r2SCAN predicts that VSiP [P4/nmm] has a bulk modulus of 173 GPa.
PBEsol predicts that In5Cu3Ag2 [P3m1, No. 156] (constrained to the Ni2Cu3In5 lattice) has a mean distance to the nearest neighbour of 2.672 Å and a mean distance from the Ag site to its 6 nearest neighbours of 2.832 Å.
r2SCAN predicts that Al6Ga2Mn [P-62m, No. 189] has an elastic constant C44 of 32.41 GPa, a Poisson's ratio (Hill average) of 0.290, a longitudinal speed of sound in a polycrystal of 6.055 km/s, a transverse speed of sound in a polycrystal of 3.295 km/s and an elastic Debye temperature of 440.0 K.
PBEsol predicts that Ni3Pt4Cu [P4/mmm] (+3% uniaxial strain along [001]) has an energy relative to the unstrained cell of 5.678 meV/atom and a uniaxial stress, positive in tension of 4.772 GPa.
LAK gives r-Al2Ti (+1.5% biaxial strain in (001), no Poisson relaxation) a density of states within about 0.4 eV of the Fermi level of 0.410 states/eV per atom.
HSE06 gives Ga3IrZr2 [R-3m, No. 166] a calculated band gap of 0.00 eV.
PBEsol0 gives GeSi5 [C222, No. 21] a calculated smallest direct gap of 1.712 eV.
rev-vdW-DF2 predicts that P2O3 [P21/m] has a mean electron effective mass of 1.87 m_e.
BEEF-vdW predicts that SrTeSe2 [P4mm, No. 99] has a volume of 30.6 Å³/atom.
r2SCAN gives ZnPt6Re [P4/mmm, No. 123] a density of states within about 0.2 eV of the Fermi level of 0.721 states/eV per atom.
PBEsol predicts that Ag2MgTeSe4 [Imma, No. 74] (+0.5% biaxial strain parallel to (010)) has a volume of 21.7 Å³/atom.
WC gives IrMoTaMn [F-43m, No. 216] a formation energy of -0.20 eV/atom.
PET-MAD-S 1.6 (machine-learned potential) predicts that CdSr4S5 [I4/m, No. 87] has an elastic constant C44 of 26.22 GPa, a Poisson's ratio (Hill average) of 0.254, a longitudinal speed of sound in a polycrystal of 4.998 km/s, a transverse speed of sound in a polycrystal of 2.871 km/s and an elastic Debye temperature of 320.0 K.
r²SCAN+D3(BJ) gives InSiTe3 [P-31m] (+1% biaxial strain in the (0001) plane) a volume of 31.7 Å³/atom.
PBEsol gives TiCaBaSe4 [P2_1/m, No. 11] a mean electron effective mass of 1.01 m_e.
HSE06 predicts that Bi4In4HgTe [R3m, No. 160] has a calculated band gap of 0.00 eV.
HSE06+D3 predicts that BiOF [R-3m, No. 166] has a volume of 15.3 Å³/atom. In the lab, BiOF (P4/nmm) shows a volume of 14.66 Å³/atom (diffraction).
PET-OMat-S+D3(BJ) (machine-learned potential) gives Ac4SiGeI4 [P2/m, No. 10] (+1.2% biaxial strain parallel to (001)) a mean in-plane stress, positive in tension of 0.566 GPa.
PET-OMat-S+D3(BJ) (machine-learned potential) gives C14H18Au2Cl4N2 [C2/m, No. 12] (+0.75% biaxial strain parallel to (001)) an energy relative to the unstrained cell of 0.149 meV/atom and a mean in-plane stress, positive in tension of 0.259 GPa.
BEEF-vdW gives CrAs2S4 [P-1, No. 2] a net magnetic moment of 0.00 μB/atom.
HSE06 gives Pb5S6 [C2/m, No. 12] (constrained to the Sn5S6 lattice) a calculated band gap of 0.00 eV.
HSE06 predicts that AgCuZnGeTe4 [I-4] (-2% biaxial strain in the (001) plane) (remark: doubtful) has a calculated smallest direct gap of 0.384 eV.
PET-OMat-S (machine-learned potential) predicts that ZrVFe3Co [R3m] has a bulk modulus of 145 GPa.
PBEsol gives Nb3Hf4C6 [R-3m, No. 166] a formation energy of -0.47 eV/atom.
HSE06 predicts that NbTaPtTe6 [Cm, No. 8] (-1.5% biaxial strain parallel to (001)) has a calculated band gap of 0.00 eV.
HSE12s gives RuPtPdCu [F-43m] a calculated band gap of 0.00 eV.
HSE06 predicts that CoW [Pmma, No. 51] has a volume of 12.7 Å³/atom.
r2SCAN predicts that LuCu2Si [Cmcm] (on the lattice of YCu2Si) has a mean distance to the nearest neighbour of 2.574 Å and a mean distance from the Lu site to its 17 nearest neighbours of 3.146 Å.
HSE06 predicts that Au5Mo [P-62m, No. 189] (+1% biaxial strain parallel to (0001)) (remark: doubtful: the run may have ended in a false, metastable or unconverged electronic or spin state) has a density of states within about 0.2 eV of the Fermi level of 0.415 states/eV per atom, a spin polarisation near the Fermi level of 14.16 %, a largest spin moment on one atom of 1.405 μB, an energy relative to the unstrained cell of 3.185 meV/atom and a mean in-plane stress, positive in tension of 2.251 GPa.
r2SCAN gives BaSi2 [P4_332, No. 212] a volume of 25.5 Å³/atom. Experimentally, BaSi2 (P-3m1) has a volume of 25.20 Å³/atom (diffraction).
mBJ predicts that Cs3Rb2AuSbP [R3m] has a hole mass (harmonic mean over directions) of 1.242 m_e.
r2SCAN gives RhLiNa2H6 [P-3m1, No. 164] a mean electron effective mass of 0.56 m_e.